Calculated properties

r2SCAN+U gives monoclinic LiMo<sub>3</sub>O(PO<sub>4</sub>)<sub>3</sub> [P2<sub>1</sub>/m] a volume of 13.1 Å³/atom.
r2SCAN gives rhombohedral Pr<sub>5</sub>Fe<sub>2</sub>B<sub>6</sub> [R-3m] a density of 6.59 g/cm³, an energy above competing phases of 31 meV/atom and a states at Fermi level of 0.55 per eV per atom.
HSE06 predicts that TlPaO3 [Fd-3m] has a theoretical band gap of 2.07 eV.
HSE06 gives tetragonal SrV<sub>4</sub>O<sub>9</sub> [P4/n] a magnetic moment of 0.00 μB/atom.
r2SCAN gives cubic Tm<sub>2</sub>S<sub>3</sub> [Ia-3] a volume of 24.3 Å³/atom. Measurements on it find a volume of 24.35 Å³/atom (diffraction).
r2SCAN gives tetragonal Th<sub>4</sub>Ge<sub>3</sub>N<sub>2</sub> [I4/mmm] a theoretical band gap of 0.00 eV.
r2SCAN+D4 predicts that orthorhombic C<sub>2</sub>ONSF (102) [Pca2<sub>1</sub>] has a surface energy of 0.11 J/m2.
r2SCAN predicts that hexagonal LaNiPt<sub>3</sub>B [P6/mmm] has a bulk modulus of 184 GPa.
r2SCAN gives orthorhombic Fe<sub>4</sub>O<sub>5</sub> (132) [Cmcm] a surface energy of 1.07 J/m2.
r2SCAN+rVV10 gives tetragonal Ca<sub>4</sub>Bi<sub>2</sub>O [I4/mmm] a volume of 26.1 Å³/atom.
r2SCAN gives monoclinic Sc<sub>2</sub>GeTe<sub>4</sub> (100) [C2/m] a surface energy of 0.15 J/m2.
derived from r2SCAN and from the RPA on formation and cohesion (on r2SCAN's orbitals) gives rhombohedral Sc<sub>2</sub>Pt<sub>6</sub>B [R-3m] a heat of formation per volume by the RPA of 10.26 kJ/cm³.
r2SCAN+rVV10 gives zinc-blende CdTe [F-43m] (no spin) a bulk modulus of 42 GPa. Experimentally, CdTe (zincblende, F-43m) has a bulk modulus of 42 GPa.
r2SCAN gives monoclinic ZnBeSi<sub>2</sub>N<sub>4</sub> (230) [Pc] (remark: may be polar) a surface energy of 2.51 J/m2.
r2SCAN+rVV10 gives monoclinic In<sub>2</sub>GeBi<sub>2</sub> [C2/m] a bulk modulus of 31 GPa.
r2SCAN gives tetragonal TaFePd<sub>6</sub> (113) [P4/mmm] a work function of 4.68 eV.